{"formula": "D022 VAl3", "case": "+1.2% biaxial strain parallel to (001)", "xc": "PET-MAD-S 1.6 (machine-learned potential)", "remark": "without LO-TO splitting", "highest zone-center phonon [cm⁻¹]": 382}
{"formula": "rock-salt LaSb", "xc": "PBEsol", "lattice constant a [Å]": 6.449, "density [g/cm³]": 6.457, "mean distance to the nearest neighbour [Å]": 3.224, "measured": "a = 6.47 Å (rock-salt)"}
{"formula": "RuAl3", "sg": "P42/mnm", "xc": "PET-OMat-S (machine-learned potential)", "volume [Å³ per atom]": 17.6}
{"formula": "cubic BaZrO3", "xc": "HSE06", "theoretical smallest direct gap [eV]": 4.835, "measured": "smallest direct gap 4.89 eV (cubic perovskite, UV-visible transmittance)"}
{"formula": "CaHgIn10", "sg": "P6/mmm", "xc": "PET-OMAD-S (machine-learned potential)", "remark": "without LO-TO splitting", "highest zone-center phonon [cm⁻¹]": 187}
{"formula": "ordered AlSb0.75P0.25", "sg": "P-43m", "case": "ε = +3% along [111], all other strain components zero", "xc": "GW (G₀W₀@PBE)", "theoretical band gap [eV]": 1.24}
{"formula": "fluorite-type CoSi2", "case": "at 6 gigapascals", "xc": "GFN1-xTB (tight binding)", "lowest optical phonon at the zone centre (negative if imaginary) [cm⁻¹]": 340.5}
{"formula": "Hf5ZrN6", "sg": "P2/m", "case": "-1% biaxial strain parallel to (001)", "xc": "PET-OMat-S (machine-learned potential)", "energy relative to the unstrained cell [meV/atom]": 2.967, "mean in-plane stress, positive in tension [GPa]": -4.099}
{"formula": "NbIn7", "sg": "Im-3m", "xc": "MACE-MPA-0 (machine-learned potential)", "elastic constant C11 [GPa]": 42.38, "elastic constant C12 [GPa]": 61.68, "elastic constant C44 [GPa]": 21.14}
{"formula": "AuAlF4", "sg": "Cmmm", "case": "lattice parameters set to AgAlF4 values", "xc": "PBEsol", "mean distance to the nearest neighbour [Å]": 1.892, "mean distance from the Au site to its 8 nearest neighbours [Å]": 2.563}
{"formula": "ordered Ta1.5Nb0.5O5", "sg": "Pm", "xc": "PET-MAD-S 1.6+D3(BJ) (machine-learned potential)", "volume [Å³ per atom]": 13.8}
{"formula": "TaMo3Se8", "sg": "P-6m2", "xc": "GFN1-xTB (tight binding)", "volume [Å³ per atom]": 19.8}
{"formula": "ScYAlN3", "sg": "P3m1", "xc": "PBEsol", "lowest optical phonon at the zone centre (negative if imaginary) [cm⁻¹]": 146.6}
{"formula": "NaBiTe2", "sg": "I41/amd", "xc": "MACE-MPA-0 (machine-learned potential)", "formation energy [eV per atom]": -0.52}
{"formula": "MnSnNP", "sg": "P3m1", "xc": "SCAN", "density of states within about 0.2 eV of the Fermi level [states/eV per atom]": 0.341, "mean Fermi velocity [10⁵ m/s]": 3.722, "spin polarisation near the Fermi level [%]": -2.83, "largest spin moment on one atom [μB]": 2.970}
{"formula": "Ba2ZrTiO6", "sg": "P4/mmm", "case": "ε = +1.6% along [001], all other strain components zero", "xc": "rigid-ion Morse (force field)", "energy relative to the unstrained cell [meV/atom]": 3.157, "uniaxial stress, positive in tension [GPa]": 4.445}
{"formula": "Ru", "case": "-2.4% biaxial strain parallel to (10-10)", "xc": "PW91", "volume [Å³ per atom]": 13.4, "measured": "unstrained Ru (P63/mmc): volume 13.57 Å³/atom (diffraction)"}
{"formula": "ordered Sn0.25Ge0.75O2", "sg": "Cmmm", "case": "-1.2% axial strain in the [010] direction", "xc": "PBEsol", "longest distance from Ge to its first shell of neighbours [Å]": 1.936, "mean transverse strain [%]": 0.125}
{"formula": "CdZnO2", "sg": "R3m", "case": "+1% biaxial strain in the (0001) plane", "xc": "PBE", "remark": "doubtful: so small a gap may close between the k-points", "theoretical band gap [eV]": 0.09}
{"formula": "MgHgH3F", "sg": "Amm2", "case": "at 2 gigapascals", "xc": "HSEsol", "theoretical band gap [eV]": 1.02}
{"formula": "TeSe5", "sg": "C2", "xc": "HSE06@PBE", "theoretical smallest direct gap [eV]": 0.820}
{"formula": "RuCoSi4", "sg": "P4/mmm", "xc": "PBE", "density of states within about 0.2 eV of the Fermi level [states/eV per atom]": 0.415}
{"formula": "monoclinic HfO2", "sg": "P21/c", "xc": "PBEsol", "volume [Å³ per atom]": 11.3, "measured": "volume 11.53 Å³/atom (diffraction)"}
{"formula": "HfCoCuAl", "sg": "Pmm2", "case": "lattice parameters set to TiCoCuAl values", "xc": "PBEsol", "density of states within about 0.2 eV of the Fermi level [states/eV per atom]": 0.577, "mean Fermi velocity [10⁵ m/s]": 4.247}
{"formula": "NaScW2O8", "sg": "I-4", "xc": "PBEsol", "remark": "doubtful: it includes the strain energy of another functional's geometry", "formation energy [eV per atom]": -2.47}
{"formula": "ordered Sn0.125Si0.375Ge0.5", "sg": "I-42m", "case": "+3.6% shear, axes [001] and [110]", "xc": "HSE06@PBE", "theoretical band gap [eV]": 0.73}
{"formula": "NbWMo2S8", "sg": "Pmm2", "case": "+3% shear, axes [100] and [001]", "xc": "GFN1-xTB (tight binding)", "density of states within about 0.4 eV of the Fermi level [states/eV per atom]": 0.362, "energy relative to the unstrained cell [meV/atom]": 2.758, "shear stress [GPa]": 1.725}
{"formula": "Ta2O5", "sg": "Pbam", "xc": "LDA", "formation energy [eV per atom]": -3.10, "measured": "Ta2O5 (phase not stated): formation enthalpy -2100 kJ/mol (298 K)"}
{"formula": "SbB2N3", "sg": "R-3c", "xc": "SCAN", "remark": "doubtful: it includes the strain energy of another functional's geometry", "formation energy [eV per atom]": -0.22}
{"formula": "Rh2Au2CSe", "sg": "P4mm", "xc": "rev-vdW-DF2", "volume [Å³ per atom]": 16.6}
{"formula": "Pb3SnTi2O9", "sg": "P4/mmm", "xc": "SevenNet-l3i5 (machine-learned potential)", "lowest optical phonon at the zone centre (negative if imaginary) [cm⁻¹]": -204.2}
{"formula": "InAlPSb", "sg": "P3m1", "xc": "PBE+D3(BJ)", "lowest optical phonon at the zone centre (negative if imaginary) [cm⁻¹]": 45.79}